According to DFT-r2SCAN, ScInS2 (space group P63/mmc) has a conduction-band effective mass of 0.54 m_e. At the DFT-r2SCAN level, PdAsS (space group Pmn21) shows a ΔEf of -0.38 eV per atom. At the r2SCAN+U level, O2-LiCoO2 shows a calculated Eg^dir of 2.94 eV. According to DFT-r2SCAN, SrMgAsH (space group P3m1) has a ΔEf of -0.95 eV per atom. At the r2SCAN, of the electrons alone level, YScCl3 (space group C2/m) shows a birefringence magnitude of 0.886 and an optical index n of 2.567. According to DD-RSH-CAM with spin-orbit coupling, TlInCl2 (space group R-3m) has a calculated energy gap of 2.77 eV. At the DFT-r2SCAN level, NaHfRuH6 (space group I-4) shows a net magnetic moment μ of 0.00 μB/atom. According to r2SCAN+rVV10, ScTeCl (space group Pmmn) (remark: without LO-TO splitting) has a highest phonon wavenumber at q = 0 (without LO–TO splitting) of 297 cm⁻¹. At the DFT-r2SCAN level, RbAgF3 (space group I4/mcm) shows a calculated energy gap of 0.00 eV. At the DFT-r2SCAN level, KNa(N3)2 (space group I422) (remark: without LO-TO splitting) shows a highest phonon wavenumber at q = 0 (without LO–TO splitting) of 2113 cm⁻¹. According to DFT-r2SCAN, Ca4LaN3 (space group R-3m) has a calculated energy gap of 0.00 eV. At the DFT-r2SCAN level, BaPd3As4 (space group P6/mmm) shows a net magnetic moment μ of 0.00 μB/atom. At the DFT-r2SCAN level, W2NiB2 (space group Immm) shows an average volume per atom of 10.2 Å³ per atom. According to anisotropic Eliashberg theory in PBEsol, L12 La3In (space group Pm-3m) has a superconducting critical temperature Tc (anisotropic Migdal–Eliashberg) of 11.0 K. As measured, it has a superconducting temperature of 10.4 K (Cu3Au type). According to DFT-PBEsol, YNb4TcOs4 (space group P4/mmm) has a ΔEf of -0.20 eV per atom. At the DFT-r2SCAN level, BaCuSi (space group P63/mmc) shows a lowest principal plasma energy of 2.02 eV, a total solar absorptance of a smooth, flat surface of 44 %, a −ε1/ε2 at 555 nm of 0.42, a reflectance R at λ = 555 nm of 59 %, a luminous transmittance in daylight (10 nm film) of 53 % and a reflectance difference between polarizations at 555 nm of 28 points. At the r2SCAN+D4 level, TeSe2 (space group C2) shows an average volume per atom of 29.3 Å³ per atom. At the anisotropic Eliashberg theory in PBEsol level, LuScAl2 (space group Fm-3m) shows a superconducting critical temperature Tc (anisotropic Migdal–Eliashberg) of 0.0 K. At the r2SCAN+rVV10 level, RbZn2Sb2 (space group I4/mmm) shows a volumetric mass density of 5.42 g/cm³, a decomposition energy ΔEd (compound minus competing phases) of -8 meV/atom, an atomisation energy per atom of 2.29 eV per atom and a D(EF) of 0.20 per eV per atom. At the DFT-r2SCAN level, LaYIO6Cl (space group P2/c) shows a volumetric mass density of 5.24 g/cm³ and an atomisation energy per atom of 4.92 eV per atom. At the r2SCAN, averaged at 300 K level, Lu2O2S (space group P-3m1) shows an average hole effective mass of 0.98 m_e. At the r2SCAN+rVV10 level, NaSbTe2 (space group R-3m) shows a volumetric mass density of 5.33 g/cm³, a decomposition energy ΔEd (compound minus competing phases) of -31 meV/atom and an atomisation energy per atom of 2.75 eV per atom. In the lab, NaSbTe2 (cubic, Fm-3m) shows a density of 5.24 g/cm³ (calculated from lattice parameters; quenched, metastable). At the DFT-r2SCAN level, CuGaF6 (space group R-3) shows an average volume per atom of 11.1 Å³ per atom. At the DFT-r2SCAN level, TaSbO4 (space group P21/c) shows a calculated energy gap of 3.46 eV. In the lab, TaSbO4 (Pna21) shows a band gap of 3.7 eV (powder, diffuse reflectance). According to r2SCAN+rVV10 with independent particles and HSE06's gap, Sr3SnCl8 (space group I4/mmm) has an ion-clamped dielectric constant within the independent-particle approximation (IPA) of 3.40, an Abbe number of 27.0, a spread of the absorption onset energy E_onset between polarisations of 0.28 eV, a photovoltaic efficiency limit for an absorber thickness of 500 nm of 0.0 % and a linear absorption coefficient at a wavelength of 589 nm of 0.00 per μm. At the r2SCAN+rVV10 level, BaBr2Cl (space group C2/m) shows a ΔEf of -2.05 eV per atom. According to DFT-r2SCAN, RuSbAs (space group Pmn21) has an average volume per atom of 19.1 Å³ per atom. At the r2SCAN+rVV10 with independent particles and HSE06's gap level, Cs2PdBr4Cl2 (space group I4/mmm) shows an ion-clamped dielectric constant within the independent-particle approximation (IPA) of 4.80, a spread of the absorption onset energy E_onset between polarisations of 0.24 eV and a linear absorption coefficient at a wavelength of 589 nm of 0.20 per μm. According to DFT-r2SCAN, TiMo (space group Fd-3m) has a maximum local magnetic moment of 0.80 Bohr magnetons, a saturation magnetisation μ_0M_s of 0.37 T, an unsigned degree of spin polarisation at EF of 27 % and a ferromagnetic stabilization energy relative to the lowest competing magnetic order of 11.6 meV per magnetic atom. According to phonons alone in PBEsol, at 300 K, Lu2RhIr (space group Fm-3m) has an electron λ_mfp(300 K) of 44.7 nm. At the DFT-HSE06 level, CsAuSe3 (space group C2/c) shows a calculated energy gap of 1.75 eV. At the DFT-r2SCAN level, Rb3Ta3V2O14 (space group P31m) shows a ΔEf of -2.81 eV per atom.